r2SCAN meta-GGA run on orthorhombic WVO5 [Pmm2], +4.5% biaxial strain in the (001) plane finished: net spin moment = 0.12 Bohr magnetons per atom
DFT (PBE) run on rhombohedral Ge3Si3N8 [R3], +0.75% uniaxial strain along [0001] finished: lattice parameter a = 9.426 angstrom, c lattice constant = 5.840 angstrom, density = 4.592 g/cc, nearest-neighbor distance averaged over all atoms = 1.776 angstrom, smallest first-neighbour distance of silicon = 1.745 angstrom, longest Si bond length in the first coordination shell = 1.799 angstrom
DFT (PBEsol) run on tetragonal TaLaO4 [P-4m2] finished: hole conductivity effective mass (directional harmonic mean) = 5.438 m_0
HSE06 hybrid DFT run on ZrCrN2 [P-3m1], on the lattice of ZrMoN2 finished: largest local magnetic moment (spin contribution) = 2.441 μ_B
r2SCAN meta-GGA run on orthorhombic Hf2SnBaO6 [Pmm2], +0.8% biaxial strain in the (001) plane finished: longest O bond length in the first coordination shell = 2.150 angstrom, out-of-plane strain normal to (001) = -0.566 %
DFT (PBE) run on monoclinic Ni4Co4Si3Ge [Pm] finished: smallest first-neighbour distance of silicon = 2.256 angstrom, longest Si bond length in the first coordination shell = 2.766 angstrom
DFT (PBEsol) run on rhombohedral InFeO3 [R32], at 4 GPa finished: cell volume per atom = 11.0 Å3/atom [expt.: InFeO3 (P63/mmc) at ambient pressure: volume = 11.67 Å³/atom (296 K, diffraction)]
DFT (PBEsol) run on cubic NiSi2 [Fm-3m] finished: cell volume per atom = 13.0 Å3/atom [expt.: volume = 13.17 Å³/atom (diffraction)]